Calculated properties

DFT (PBEsol) gives a Ga atom occupying a Zn lattice site in K4ZnSb2 in R-3m (substitution level 1/4) a calculated largest E_g near the Fermi energy of 0.721 eV and a calculated energy gap between occupied and unoccupied states of 0.000 eV.
HSE06 hybrid DFT gives neutral Zn on the Mg site in ordered Mg0.25Hg0.25Zn0.5Te in R3m (32-atom supercell) a calculated largest E_g near the Fermi energy of 1.257 eV and a calculated energy gap between occupied and unoccupied states of 1.257 eV.
r2SCAN meta-GGA predicts that a P atom occupying a S lattice site (next to 1 Cu and 3 Sc) in YSc4CuS8 in R3m (substitution level 1/16) has a calculated largest E_g near the Fermi energy of 1.047 eV and a calculated energy gap between occupied and unoccupied states of 0.000 eV.
HSE06+D3(BJ) predicts that a neutral Te-on-S antisite (site 5 of 7) in Mo4S7Te in Cm (24-atom cell) has a calculated largest E_g near the Fermi energy of 1.198 eV and a calculated energy gap between occupied and unoccupied states of 1.198 eV.
DFT (PBEsol) predicts that a neutral O vacancy (next to 2 Zn) in Sr2ZnO3 in Immm (30-atom cell) has a calculated largest E_g near the Fermi energy of 0.692 eV and a calculated energy gap between occupied and unoccupied states of 0.000 eV.
HSE06 hybrid DFT gives CdHg2Te3 in P3m1 a calculated largest E_g near the Fermi energy of 0.315 eV and a calculated energy gap between occupied and unoccupied states of 0.315 eV.
BLYP gives a Cd atom occupying a Si lattice site in SiC2N4 in Pn-3m (substitution level 1/4) a calculated largest E_g near the Fermi energy of 4.122 eV and a calculated energy gap between occupied and unoccupied states of 0.000 eV.
WC predicts that a Cs atom occupying a Rb lattice site in Rb2HfF6 (rubidium hexafluorohafnate) in P-3m1 (substitution level 1/6) has a calculated largest E_g near the Fermi energy of 7.393 eV and a calculated energy gap between occupied and unoccupied states of 7.393 eV.
DD-RSH-CAM gives RaMnTeO6 in P312 a calculated largest E_g near the Fermi energy of 4.959 eV, a calculated energy gap between occupied and unoccupied states of 4.959 eV and a max. atomic spin moment m_s of 3.041 μB.
SCAN+rVV10 gives ordered In0.375Ga0.625Se0.5S0.5 in P3m1 a calculated largest E_g near the Fermi energy of 1.106 eV and a calculated energy gap between occupied and unoccupied states of 1.106 eV.
HSE06 hybrid DFT gives a neutral vacancy on the Cs sublattice in CsGaSe2 in C2 (32-atom supercell) a calculated largest E_g near the Fermi energy of 3.232 eV, a calculated energy gap between occupied and unoccupied states of 0.000 eV, a net spin magnetization integrated over the cell of 1 μB and a max. atomic spin moment m_s of 0.117 μB.
PBEsol+U predicts that Fe substituting for Mn in LaMnF5 in C2/c (1 in 4) (remark: not the ground state) has a calculated largest E_g near the Fermi energy of 2.931 eV and a calculated energy gap between occupied and unoccupied states of 2.931 eV.
HSE06 hybrid DFT predicts that ordered GeS0.5Se0.25Te0.25 in Cc has a calculated largest E_g near the Fermi energy of 1.262 eV and a calculated energy gap between occupied and unoccupied states of 1.262 eV.
GW (G0W0 from HSE06) predicts that neutral Ga on the Al site (site 2 of 2) in InGa3Al2Sb6 in C2 (36-atom supercell) has a calculated largest E_g near the Fermi energy of 1.154 eV and a calculated energy gap between occupied and unoccupied states of 1.154 eV.
r2SCAN meta-GGA predicts that InGa6P7 in P1 has a calculated largest E_g near the Fermi energy of 1.895 eV and a calculated energy gap between occupied and unoccupied states of 1.895 eV.
Experimentally, Cu2ZnGeS2Se2 (alloy, I-4) has a band gap of 1.69 eV (film, external quantum efficiency edge). DD-RSH-CAM predicts that a neutral Ar interstitial in Cu2ZnGeS2Se2 in Fmm2 (40-atom cell) has a calculated largest E_g near the Fermi energy of 1.608 eV and a calculated energy gap between occupied and unoccupied states of 1.608 eV.
HSE06 hybrid DFT predicts that CdHg2Zn3S6 in P3m1 has a calculated largest E_g near the Fermi energy of 1.380 eV and a calculated energy gap between occupied and unoccupied states of 1.380 eV.
HSE06 hybrid DFT gives P substituting for Al in 2H-CuAlO2 in P63/mmc (1 in 8) a calculated largest E_g near the Fermi energy of 2.266 eV and a calculated energy gap between occupied and unoccupied states of 2.266 eV.
DD-RSH-CAM gives a Sr atom occupying a Ca lattice site in davemaoite (calcium metasilicate) in Pm-3m (12.5% Sr doping) a calculated largest E_g near the Fermi energy of 7.492 eV and a calculated energy gap between occupied and unoccupied states of 7.492 eV.
HSE06 hybrid DFT predicts that neutral Sn on the Pb site (site 1 of 4) in Pb4Cd3SnSe8 in Pm (32-atom supercell) has a calculated largest E_g near the Fermi energy of 0.731 eV and a calculated energy gap between occupied and unoccupied states of 0.731 eV.
As measured, undoped Sb2Te3 (rhombohedral, R-3m) has a band gap of 0.3 eV. HSE06+D3(BJ) predicts that a Se atom occupying a Sb lattice site in rhombohedral antimony telluride (substitution level 1/14) has a calculated largest E_g near the Fermi energy of 0.253 eV and a calculated energy gap between occupied and unoccupied states of 0.000 eV.
r2SCAN+D3(BJ)-ATM predicts that a Te atom occupying an As lattice site (site 7 of 7) in In5Ga2As7 in P1 (substitution level 1/14) has a calculated largest E_g near the Fermi energy of 0.202 eV and a calculated energy gap between occupied and unoccupied states of 0.000 eV.
sX-LDA predicts that a neutral vacancy on the Sc sublattice (site 1 of 2) in Sc2GaAl3N6 in P3m1 (48-atom supercell) has a calculated largest E_g near the Fermi energy of 1.591 eV, a calculated energy gap between occupied and unoccupied states of 0.000 eV, a net spin magnetization integrated over the cell of 2.998 μB and a max. atomic spin moment m_s of 0.379 μB.
r2SCAN0 gives a neutral S vacancy (next to 4 Sc) in Sc5CuS8 in F-43m (28-atom cell) (remark: doubtful) a calculated largest E_g near the Fermi energy of 1.625 eV.